{"compound": "SiC: 4H-SiC with 3 O added and 1 C removed, in charge state +2, structure 5f820d", "method": "PBEsol", "energy relative to the starting structure [eV]": -0.78}
{"compound": "ScNbSb", "space_group": "Cmcm", "method": "r2SCAN+rVV10", "formation energy from the elements [eV per atom]": -0.70}
{"compound": "Ru: the Ru(0001) surface with 4 Cl added, structure 1875dd", "method": "PBEsol", "energy relative to the starting structure [eV]": -3.30}
{"compound": "CuAu-ordered Ga2AsP", "method": "r2SCAN+rVV10", "calculated E_gap [eV]": 1.47, "observed": "Ga2AsP (alloy, F-43m): band gap = 2.0 eV (300 K)"}
{"compound": "silver-doped SnSe with a dopant concentration of 10^15 cm⁻³, grown at 500 °C and anion share 1", "method": "HSE (33% exact exchange) defect energies in mass action", "log₁₀ of the free-hole density n_h in cm⁻³": 19.03, "log10(compensating charge concentration [cm^-3])": 14.11, "supersaturation of the dopant [eV]": -0.732}
{"compound": "orthorhombic Ba2InN (150)", "space_group": "Cmcm", "method": "r2SCAN+rVV10", "E_vac − E_F [eV]": 2.23}
{"compound": "cubic Ag3NbS4", "space_group": "P-43m", "method": "r2SCAN meta-GGA", "formation energy from the elements [eV per atom]": -0.53}
{"compound": "hexagonal lutetium oxysulphide", "space_group": "P63/mmc", "method": "r2SCAN meta-GGA", "formation energy from the elements [eV per atom]": -3.45}
{"compound": "trigonal ReRh2Ir", "space_group": "P3m1", "method": "r2SCAN meta-GGA", "formation energy from the elements [eV per atom]": -0.13}
{"compound": "KCoO2", "space_group": "R-3m", "system": "(10-17) surface, no spin", "method": "r2SCAN+rVV10", "surface energy per unit area [J/m2]": 1.01}
{"compound": "tetragonal Lu2ScGa5O12", "space_group": "I41/acd", "method": "r2SCAN meta-GGA", "formation energy from the elements [eV per atom]": -2.76}
{"compound": "orthorhombic cadmium orthogermanate", "space_group": "Cmcm", "method": "r2SCAN+rVV10", "formation energy from the elements [eV per atom]": -1.58}
{"compound": "CrB-type strontium monogermanide", "method": "GGA-PBE", "calculated density [g/cm3]": 4.54, "energy relative to competing phases [meV/atom]": -44, "energy of cohesion [eV per atom]": 3.30, "density of states at the Fermi level [per eV per atom]": 0.34}
{"compound": "MoTe2: monolayer MoTe2 with 3 Mo added, structure 429b9e", "method": "r2SCAN meta-GGA", "energy relative to the starting structure [eV]": -0.57}
{"compound": "Pt3Au/Ru(0001) at +1.5% strain, 120 °C", "method": "PBE", "lowest exchange energy E_ex with the second layer [eV]": 1.00, "desorption temperature [K]": 374, "fractional coverage of CO [ML]": 0.26}
{"compound": "diamond-cubic Ge", "space_group": "Fd-3m", "method": "HSE06 hybrid DFT", "calculated E_gap [eV]": 0.81}
{"compound": "tetragonal potassium lead chloride", "space_group": "I4/mcm", "method": "r2SCAN+rVV10", "calculated density [g/cm3]": 4.89, "energy relative to competing phases [meV/atom]": 13, "energy of cohesion [eV per atom]": 3.39, "observed": "KPb2Cl5 (monoclinic, P21/c): density = 4.63 g/cm³"}
{"compound": "H/Si5Ge1/methyl film with an areal electron concentration of 15.5×10¹² cm⁻²", "method": "r2SCAN meta-GGA", "energy-gap Stark shift [meV]": -242}
{"compound": "trigonal RhTeI", "space_group": "P3m1", "method": "vdW-DF-cx", "net magnetization [μB per atom]": 0.00}
{"compound": "LaCuSe2", "space_group": "P21/c", "method": "r2SCAN meta-GGA", "formation energy from the elements [eV per atom]": -1.55}
{"compound": "monoclinic OsZn2H6", "space_group": "P21/c", "method": "r2SCAN meta-GGA", "cell volume per atom [A^3/atom]": 8.7}
{"compound": "hexagonal Mg3Au (11-20)", "space_group": "P63/mmc", "method": "r2SCAN meta-GGA", "E_vac − E_F [eV]": 3.98}
{"compound": "monoclinic Pb2HgO2Cl2", "space_group": "C2/m", "method": "DD-r2SCANH with spin-orbit coupling", "difference between the lowest direct and fundamental band gaps (E_dir − E_g) in DD-r2SCANH [eV]": 0.13}
{"compound": "orthorhombic rubidium metavanadate", "space_group": "Pbcm", "method": "r2SCAN meta-GGA", "calculated density [g/cm3]": 3.56, "energy relative to competing phases [meV/atom]": -20, "energy of cohesion [eV per atom]": 5.33}
{"compound": "orthorhombic KPdPb (010)", "space_group": "Pnma", "method": "r2SCAN meta-GGA", "E_vac − E_F [eV]": 2.67}
{"compound": "−0.6%-strained AlIn3Sb4", "method": "golden rule with model ε(q) on k·p from HSE with spin-orbit coupling, exact exchange interpolated by composition", "common logarithm of the Auger coefficient for the direct eeh process [cm⁶/s]": -29.17, "log10 of the direct hole-hole-electron Auger recombination coefficient [cm⁶/s]": -28.64}
{"compound": "(2/3 CN + 1/3 Sb)/3C-SiC(111) (Si face, ε = −1.5%)", "method": "GGA-PBEsol", "grafting energy (ΔE_graft) [eV per site]": 0.496}
{"compound": "orthorhombic CsCaAs (101)", "space_group": "Pnma", "method": "r2SCAN+rVV10", "surface energy per unit area [J/m2]": 0.38}
{"compound": "In2O3: In2O3 with 4 O added, in charge state −2, structure 321308", "method": "PBEsol", "energy relative to the starting structure [eV]": 0.30}
{"compound": "cubic Ag4TiTe4", "space_group": "P-43m", "method": "r2SCAN+rVV10", "net magnetization [μB per atom]": 0.00}
{"compound": "orthorhombic CZSiS", "space_group": "Pnma", "method": "r2SCAN meta-GGA", "cell volume per atom [A^3/atom]": 18.3, "observed": "Cu2ZnSiS4 (Pmn21): volume = 18.26 Å³/atom (296 K, diffraction)"}
{"compound": "tetragonal beryllium silicon nitride", "space_group": "P41212", "method": "r2SCAN meta-GGA", "energy relative to competing phases [meV/atom]": 27}